Crystal; Symmetry; System; Theory; Remark; Result; experiment
ZnIn10Al8SiP20; P1; -; r2SCAN+rVV10; -; E_hull (compound itself excluded from the hull) 13 meV per atom; -
SrCa2SnTe4; I4/mmm; -; r2SCAN; -; average volume per atom 34 A^3/atom; -
cadmium carbodiimide (CdCN2); R-3m; -; HSE06; -; calculated VBM–CBM gap 3.6 eV; -
CaPdC3; P6/mmm; -; r2SCAN; -; magnetization M 0.0 μ_B/atom; -
LaTa3W3MoS14; Pm; non-spin-polarized; r2SCAN+rVV10; -; formation energy per atom -1.2 eV per atom; -
Cu5GaRuV6O23; P21; -; r2SCAN+U+rVV10; -; "shear modulus 45 GPa; E-modulus 117 GPa"; -
BiAsO3; P21/c; (100) surface; r2SCAN; -; specific surface energy 0.1 J/m2; -
lutetium digermanate (Lu2Ge2O7); P2_1; -; r2SCAN; -; incompressibility 164 GPa; -
CuRhZrS4; P4_122; -; r2SCAN; -; "shear modulus 30 GPa; E-modulus 81 GPa"; -
Mg16Ge16AsN31; P1; -; HSE06; -; calculated VBM–CBM gap 3.1 eV; -
CuV2O5; P1; -; r2SCAN; -; incompressibility 137 GPa; -
Pb2TiOF6; C2/m; -; HSE06; -; calculated VBM–CBM gap 4.4 eV; -
tellurium(IV) oxide (TeO2); Ia-3; -; r2SCAN+rVV10; -; formation energy per atom -1.0 eV per atom; TeO2 (P41212): formation enthalpy = -1.123 eV/atom (298 K)
Y7Ir16SbO48; P-31m; -; r2SCAN; -; magnetization M 0.0 μ_B/atom; -
Zr3NbMoMnGe3; Pmn21; -; r2SCAN; -; formation energy per atom -0.7 eV per atom; -
BaHfSi3O9; P-6c2; -; HSE06; -; calculated smallest valence-to-conduction band separation at the same k-point 6.67 eV; -
LiBiO2(OH)2; C2/c; -; r2SCAN+D4; -; "mass density 5.55 g/cc; E_hull (compound itself excluded from the hull) 21 meV per atom"; -
Bi2Mg15Cd8Se23; P1; -; HSEsol; -; average volume per atom 27 A^3/atom; -
Ca8Hf3GeO16; P21/m; -; HSEsol; -; mass density 5.51 g/cc; -
Ti2MoHg; P4/mmm; -; r2SCAN+rVV10; -; calculated VBM–CBM gap 0.0 eV; -
Ba2BiRhO5; Cmcm; (001) surface; HSE06, as a correction to r2SCAN+rVV10; "from the mean of two faces 0.7 eV apart; the crystal distorts in a learned potential"; "IP (HSE06, most stable facet) 3.18 eV; EA (HSE06) 1.91 eV"; -
Ga2Ir3Se4; P2_1/c; -; r2SCAN; -; "shear modulus 78 GPa; E-modulus 195 GPa"; -
Ba11Sb4Te5; Cc; neutral missing Te atom (VTe), Te-rich conditions; r2SCAN+rVV10; -; E_form 4.5 eV; -
HfGe2F8; P-1; -; r2SCAN+rVV10; -; average volume per atom 14 A^3/atom; -
aluminium orthoborate (AlBO3); Pnma; H interstitial (H_{i}); r2SCAN; -; "binding energy Eb of one inserted H atom -2.78 eV; effective volume of one added hydrogen atom 1.7 Å³; total magnetic moment of the cell with one extra H atom relative to the pristine cell 1 μ_B"; -
SnSi9; I-4; (301) surface; r2SCAN; may be polar; specific surface energy 1.5 J/m2; -
cupric molybdate (CuMoO4); C2/c; -; r2SCAN+U; -; average volume per atom 16 A^3/atom; CuMoO4 (P-1): volume = 12.68 Å³/atom (diffraction)
β-NaFeO2-type magnesium silicon nitride(210) surface; -; -; r2SCAN; may be polar; specific surface energy 2.3 J/m2; -
Be2SeS; P63mc; carriers: holes; HSE06 with spin-orbit coupling where it matters, averaged at 300 K, over all directions; -; direction-averaged hole mass from HSE06 0.50 m_e; -
GdBi23Se30S6; Cm; -; r2SCAN+rVV10; -; average volume per atom 30 A^3/atom; -
CuBeGePN4; I-4; -; r2SCAN; -; incompressibility 217 GPa; -
Ca2Nb3Ge4; P2_1/c; -; r2SCAN; -; formation energy per atom -0.6 eV per atom; -